Computed values

The (100) surface of CaLaZn (I4mm) (5.4 Å film) was studied in HSE06 (remark: doubtful: it includes the strain energy of another functional's geometry), where its surface energy per unit area equals 0.8 J/m².

Within HSE06, Ni substituting for Pd in Ca5Pd2Ge (Fmmm) (1 in 8) is found to have a DOS within ~0.4 eV of EF of 0.438 states/eV per atom.

Within PBEsol, the (11-20) surface of Hg2Zn2S3Te (P3m1) (4.0 Å film) is found to have an ionisation energy of 5.7 eV.

rhombohedral Ge3 Se1 Sn2 Te4(11-20) (R3m) (t_film = 6.4 Å) was studied in rev-vdW-DF2, where its ionisation energy equals 5.0 eV.

Within PBEsol, a (001) surface slab of O2 Ti1 (approximately 7 Å thick, with V on the outermost Ti sites) is found to have an average nearest-neighbour interatomic distance of 1.831 angstrom, a separation of the outermost nuclei along the surface normal of 5.812 angstrom and a nearest-neighbor distance between a substituted site and the rest of the film of 1.768 angstrom.

Within DSH, N at the O position (N_O) (site 1 of 4) in monoclinic O7 Rb2 Se2 (C2/c) (site fraction 1/28) is found to have a calculated largest spacing between adjacent energy levels near the Fermi level of 6.412 eV, a calculated HOMO-LUMO gap of 6.412 eV, a total spin magnetic moment of the cell of 1 μB and a largest atomic spin magnetic moment of 0.757 μB.

Within HSEsol, the (100) surface of IrPt3 (P4/nmm) (4.1 Å film) (remark: doubtful: it includes the strain energy of another functional's geometry) is found to have a surface energy per unit area of 2.7 J/m².

The (110) surface of MoPt2 (Immm) (13.5 Å film) was studied in HSE06, where its DOS within ~0.2 eV of EF equals 0.543 states/eV per atom.

Within PBEsol, the (100) surface of Ba4Bi2S (C2/m) (12.3 Å film) is found to have a surface energy per unit area of 0.5 J/m².

W5S7Se3 (Cm) was studied in PET-OMat-S+D3(BJ) (machine-learned potential), where its min. optical phonon freq. at Γ (imag. as negative) equals 51.96 cm-1.

Within PBEsol, a (001) surface slab of S1 Sr1 (approximately 15 Å thick, with Cd on the outermost Sr sites) is found to have a calculated band gap of 0.4 eV.

The (11-20) surface of LaNiO6I (P312) (10.4 Å film) was studied in PBEsol, where its largest atomic spin magnetic moment equals 0.720 μB.

Within r2SCAN, a (001) film of YFe4Sn6 (about 9 Å thick (on the ordered crystal's own axes), with Ge for the outermost Sn) is found to have a net spin moment of 0.8 Bohr magnetons per atom.

Within HSE06+D3(BJ), As at the Se position (As_Se) (site 1 of 2) in monoclinic In4 S3 Se2 Te1 (Cm) (site fraction 1/6) is found to have a DOS within ~0.4 eV of EF of 0.217 states/eV per atom.

Within r2SCAN+D3(BJ), S at the O position (S_O) (6-fold site) in cubic Ca6 O8 Sn1 (Fm-3m) (site fraction 1/16) (remark: doubtful: it includes the strain energy of another functional's geometry) is found to have a substitutional energy of 3.6 eV.

Within PBEsol, a (100) surface slab of Al1 Ge1 Sc1 (thickness: approx. 8 Å, indexing: ordered cell) is found to have a vacuum work function of 3.3 eV.

Rb2NaNbOF5 (I4mm) was studied in r2SCAN (remark: doubtful: the average over energy may be far from the value at the Fermi level itself, and can even change the other way), where its DOS within ~0.4 eV of EF equals 0.280 states/eV per atom.

Within HSE06, cubic Ba1 Ca1 In1 Zn1(1 1 0) (F-43m) (t_film = 5.5 Å) is found to have a vacuum work function of 2.5 eV.

Within optB88-vdW, a neutral Ge vacancy (V_Ge) (4-fold site) in tetragonal Al1 Cu4 Ge3 Sr2 (P-4m2) (30-atom host supercell) is found to have a DOS within ~0.4 eV of EF of 0.463 states/eV per atom.

NiSi (P4/mmm) was studied in r2SCAN, where its formation energy from the elements equals -0.3 eV per atom. When NiSi (Pnma) is measured, the formation enthalpy is -86.3 kJ/mol.

Within r2SCAN, Pb substituting for Si in SrPt2CuSi2 (P-3m1) (1 in 8) is found to have a substitutional energy of 1.3 eV.

Within PBEsol, the (1 0 0) face of Rh2O3(II) (t_film = 3.6 Å) is found to have a vacuum work function of 4.6 eV.

Within SevenNet-0 (machine-learned potential), neutral Rh on the Zr site (Rh_Zr) in tetragonal Al5 Rh1 Zr1 (P4/mmm) (pure-element reservoirs, 28-atom supercell) is found to have a formation energy E_f of 0.5 eV.

A neutral Mo vacancy (V_Mo) (site 2 of 3) in orthorhombic Mo3 Rh5 (Amm2) (32-atom host supercell) was studied in PBEsol, where its DOS within ~0.4 eV of EF equals 0.796 states/eV per atom.